1. Fe4PtPd2Ni3 (#99): r2SCAN+SOC density of states within about 0.2 eV of the Fermi level 0.724 states/eV per atom, largest spin moment on one atom 3.066 μB, largest orbital moment on one atom, in size 0.053 μB
2. Sr4Sn3Si (Pmm2): DFT (LDA) volume 31.0 Å³/atom
3. Ti2PtSe6 (#12): DFT (r2SCAN) (remark: doubtful: it includes the strain energy of another functional's geometry) formation energy -0.97 eV/atom
4. ordered Ag2Te0.5S2.5 (#87), at 7.5 GPa: DFT (PBEsol) density of states within about 0.2 eV of the Fermi level 0.432 states/eV per atom
5. AlCrRh4Ga2 (#123), at 6 GPa: DFT (r2SCAN) net magnetic moment 0.00 μB/atom
6. InPF6 (R-3): hybrid DFT (HSE06) volume 15.6 Å³/atom
7. NbMoS4 (#160), strained +3% in shear between [11-20] and [1-100]: r2SCAN+D3(BJ) mean distance to the nearest neighbour 2.424 Å, shortest distance from Mo to its first shell of neighbours 2.405 Å, longest distance from Mo to its first shell of neighbours 2.432 Å
8. BaRh3Sn2 (P6/mmm), -2% biaxial strain in the (11-20) plane: hybrid DFT (HSE06) volume 20.4 Å³/atom
9. Ag4CuNiSn2 (#6), -0.5% axial strain in the [100] direction: PET-OMat-S (machine-learned potential) volume 17.6 Å³/atom
10. VFeCoRh (#47): DFT (r2SCAN) (remark: doubtful) formation energy -0.21 eV/atom
11. Sr3Sc2O7 (#139): DFT (r2SCAN) lattice constant a 4.101 Å, lattice constant c 20.80 Å, density 4.412 g/cm³, mean distance to the nearest neighbour 2.192 Å, shortest distance from O to its first shell of neighbours 2.051 Å, longest distance from O to its first shell of neighbours 2.096 Å
12. NiAg5In4 (C2/m), -1.2% biaxial strain in the (001) plane: rMS-RPBEl density of states within about 0.2 eV of the Fermi level 0.412 states/eV per atom
13. C4H6O2S2 (#2), at 4.5 GPa: r2SCAN+D3(BJ) volume 8.7 Å³/atom; vs expt.: C4H6O2S2 (P-1) at ambient pressure: volume 10.92 Å³/atom (153 K, diffraction)
14. NaCa3Ta4N8 (R-3m): WC theoretical band gap 0.00 eV
15. ordered SnCdSe1.5Te0.5 (#12): PET-MAD-S 1.6+D3(BJ) (machine-learned potential) (remark: without LO-TO splitting) highest zone-center phonon frequency 150 cm-1
16. WNi8 (I4/mmm): DFT (LDA) (remark: doubtful: it includes the strain energy of another functional's geometry) formation energy -0.09 eV/atom
17. Cs2TcF6 (#164): revTPSS (remark: doubtful: the average over energy may be far from the value at the Fermi level itself, and can even change the other way) density of states within about 0.2 eV of the Fermi level 1.822 states/eV per atom
18. W2TiS5Te (#8): PET-OMat-S+D3(BJ) (machine-learned potential) volume 19.0 Å³/atom
19. MnZnCr3AlSe8 (#160): PBEsol+DMFT largest lasting moment of a d shell in the paramagnet 4.739 μB, largest instantaneous moment of a d shell 4.768 μB
20. ordered In0.5Al3.5NP3 (#25): PET-OMAD-S (machine-learned potential) volume 18.0 Å³/atom
21. GeGaF5 (#15), in the SnGaF5 lattice: DFT (PBEsol) median energy of the optical transitions 8.257 eV
22. NiAu3In (#107), at 10 GPa: DFT (r2SCAN) change in volume -6.083 %
23. AgAu7CuSn2 (#8): hybrid DFT (HSE06) volume 18.8 Å³/atom
24. Al7AsSb6 (#119): DFT (r2SCAN) mean electron effective mass 0.26 m_e